Formula & Symmetry & System & Theory & Remark & Result & observed \\
\hline
Ni2Nd2GeSi & P-6m2 & - & PBEsol+U & - & volume 19.3 Å³ per atom & - \\
Zn4AsPN6 & Cm & - & DFT (PBEsol) & without LO-TO splitting & top optical phonon 936 cm⁻¹ & - \\
GeBi4STe6 & P-3m1 & - & r²SCAN+rVV10+SOC & doubtful: the gap is so narrow that the bands may be crossed or inverted & theoretical smallest direct gap 0.031 eV & - \\
BaCu3O4 & Cmmm & +3% biaxial strain in the (010) plane, other dimensions held & r2SCAN meta-GGA & - & largest spin moment on one atom 0.569 μB; energy relative to the unstrained cell 16.90 meV/atom; mean in-plane stress, positive in tension 5.652 GPa & - \\
Ba3Fe2PbSe9 & P-3m1 & - & DFT-LDA & doubtful: it includes the strain energy of another functional's geometry & energy of formation -0.83 eV per atom & - \\
NbHfCN & P-6m2 & - & PET-MAD-S 1.6 (machine-learned potential) & - & bulk modulus 256 GPa & - \\
PbCu2Mg3 & P4/mmm & - & DFT (PBEsol) & without LO-TO splitting & top optical phonon 276 cm⁻¹ & - \\
Li2IrIn & F-43m & - & BEEF-vdW & - & volume 15.9 Å³ per atom & Li2IrIn (Fm-3m): volume 17.01 Å³/atom (diffraction) \\
B2 AlNi & - & +2% uniaxial strain along [110], other dimensions held & DFT-LDA & without LO-TO splitting & top optical phonon 310 cm⁻¹ & - \\
Al2Se2S & Cm & - & GW (G₀W₀@r²SCAN) & - & theoretical smallest direct gap 3.724 eV & - \\
InBP2 & Pmc2_1 & - & DFT (PBEsol) & - & theoretical band gap 0.00 eV & - \\
NbSeS & Pm & - & HSE06+D3(BJ) & doubtful: the cell and its end members may not have kept one structure & energy of mixing from NbSe2 and NbS2 in the R3m structure -2.621 meV/atom & - \\